1. WC-type tantalum nitride: GGA-PBE cell volume per atom 10.9 Å3/atom; vs lab value: volume = 10.78 Å³/atom (diffraction)
2. LuO₃Y [P3m1]: SCAN cell volume per atom 13.0 Å3/atom
3. AsGa₂P [R3̄m]: GFN1-xTB (tight binding) cell volume per atom 19.0 Å3/atom
4. MgPbSe₂ [R3̄m]: GGA-PBEsol cell volume per atom 24.3 Å3/atom
5. diniobium carbide [P3̄m1]: GGA-PBE cell volume per atom 14.1 Å3/atom
6. AlB2-type zirconium diboride [P6/mmm], [112̄0] axis strained uniaxially by +1.6%: GGA-PBEsol cell volume per atom 10.2 Å3/atom; vs lab value: unstrained ZrB2 (P6/mmm): volume = 10.18 Å³/atom (diffraction)
7. InN₂Sc [R3̄m]: GGA-PBEsol cell volume per atom 11.9 Å3/atom
8. chalcopyrite CdSiAs2 [I-42d]: PET-OMAD-S (machine-learned potential) cell volume per atom 23.7 Å3/atom